With GFN1-xTB (tight binding), we obtain for tetragonal GeSi$_{3}$ (space group P$\bar{4}$m2, tetragonal) a V/N of 23 Å³/atom.
Calculations on trigonal Ga$_{4}$SeS$_{3}$ (space group P3m1, trigonal) (ε_[1$\bar{1}$00] = -2.4%, uniaxial) with PBE+D3(BJ) yield a V/N of 22 Å³/atom.
With DFT (LDA), we obtain for trigonal VS$_{2}$ (space group P$\bar{3}$m1, trigonal) ((0001) in-plane biaxial strain of +3.6%) a V/N of 16 Å³/atom.
With DFT-PBEsol, we obtain for hexagonal CuH (space group P6$_{3}$mc, hexagonal) a V/N of 8 Å³/atom. Experimentally, CuH (P63mc) has a volume of 8.36 Å³/atom (diffraction).
Calculations on zinc-blende HgSe ((001) in-plane biaxial strain of +3%) with DFT-r2SCAN yield a V/N of 30 Å³/atom. Experimentally, unstrained HgSe (F-43m) has a volume of 28.15 Å³/atom (diffraction).
Calculations on rhombohedral Zr$_{5}$C$_{3}$Si$_{2}$ (space group R$\bar{3}$m, rhombohedral) with DFT (LDA) yield a V/N of 15 Å³/atom.
With DFT-PBE, we obtain for orthorhombic GaNbO$_{4}$ (space group Cmmm, orthorhombic) ((001) in-plane biaxial strain of +1.5%) a V/N of 12 Å³/atom. In experiments on unstrained GaNbO4 (C2), the volume is 12.59 Å³/atom (diffraction).
Calculations on orthorhombic TiGe$_{2}$O$_{6}$ (space group C222, orthorhombic) with rigid-ion Morse (force field) yield a V/N of 18 Å³/atom.
With DFT-PBE, we obtain for monoclinic MoSi$_{3}$C$_{4}$ (space group Cm, monoclinic) (ε_[001] = -2%, uniaxial) a V/N of 11 Å³/atom.
Calculations on rhombohedral Hf$_{2}$TiNbN$_{4}$ (space group R3m, rhombohedral) ((0001) in-plane biaxial strain of +1%) with DFT-PBEsol yield a V/N of 11 Å³/atom.
With DFT (LDA), we obtain for tetragonal MgC$_{2}$ (space group I4/mmm, tetragonal) a V/N of 12 Å³/atom.
Calculations on GeSi3O8 (space group Cmmm) (-0.8% biaxial strain in the (001) plane) with DFT (LDA) yield a V/N of 8 Å³/atom.